Computed values

trigonal KCoPt<sub>2</sub>O<sub>6</sub>(0001) slab (P-31m, No. 162), non-spin-polarized by r2SCAN+U -> VBM depth below vacuum 3.09 eV
BiScTe (P4/nmm) by r2SCAN+rVV10 -> incompressibility 47 GPa
rhombohedral NdPaO<sub>4</sub> (R-3m, No. 166) by r2SCANh (remark: 4f levels left out) -> calculated E<sub>g</sub> (direct) 4.76 eV, calculated electronic band gap E<sub>g</sub> with SOC included 4.40 eV
HgInPS (P3m1), temperature: 300 by Boltzmann equation in PET-MAD, on a structure that the potential relaxed and DFT didn't -> coherence fraction κ<sub>C</sub>/κ<sub>L</sub> at 300 K (MLIP, BTE) 1.47 %, Γ<sub>4ph</sub>/Γ<sub>total</sub> of heat-carrying modes (300 K, BTE, ML potential) 32.9 %, mean free path above which phonons carry half of the heat at 300 K (Boltzmann transport, machine-learned potential) 14.8 nm, lattice thermal conductivity along the a axis at 300 K from the Boltzmann transport equation with a machine learning interatomic potential 3.25 W/mK, κ<sub>ph</sub>,b (300 K, MLIP + BTE) 3.25 W/mK, MLIP-based BTE lattice thermal conductivity along c at 300 K 2.03 W/mK
Ga3AlO6 (R3) by HSE06 hybrid DFT -> calculated E<sub>g</sub> (direct) 5.39 eV, calculated electronic band gap E<sub>g</sub> with SOC included 5.21 eV; vs observed: Al0.5Ga1.5O3 (alloy, monoclinic beta, C2/m): band gap = 5.15 eV (film, XPS energy loss onset)
LuCuZn2Te4 (R3m) by an optimally tuned hybrid (PBE-based, with a spin-orbit correction) -> min. direct gap minus E<sub>g</sub> (optimally tuned hybrid DFT) 0.41 eV
monoclinic ordered FeSe<sub>1.5</sub>S<sub>0.5</sub>(20-1) slab (P2<sub>1</sub>, No. 4), non-spin-polarized by r2SCAN+rVV10 -> surface energy σ 1.42 J m-2
Cs2Tl8Al10HfGe9O40 (P-4) by HSE06 hybrid DFT -> calculated E<sub>g</sub> (direct) 4.83 eV, calculated density 4.53 g/cm^3, energy above the convex hull of competing phases 21 meV per atom
rhombohedral Al<sub>3</sub>O<sub>3</sub>N (R-3m, No. 166) by r2SCAN meta-GGA -> atomic volume 9.1 Å³/atom
monoclinic TlFeF<sub>4</sub> (P2<sub>1</sub>/m, No. 11) by HSE06, on the structure from r2SCAN+U -> high-frequency dielectric constant 2.86
tetragonal Co<sub>3</sub>PtBe<sub>4</sub> (P4/mmm, No. 123) by r2SCAN, with independent particles -> film extinction coefficient at 193 nm 1.64, index of refraction of the film at 193 nm 1.71, thickness giving an optical density (OD) of 3 at a wavelength of 193 nm 66 nm
orthorhombic Y<sub>3</sub>Rh (Pnma, No. 62) by r2SCAN meta-GGA -> atomic volume 27.3 Å³/atom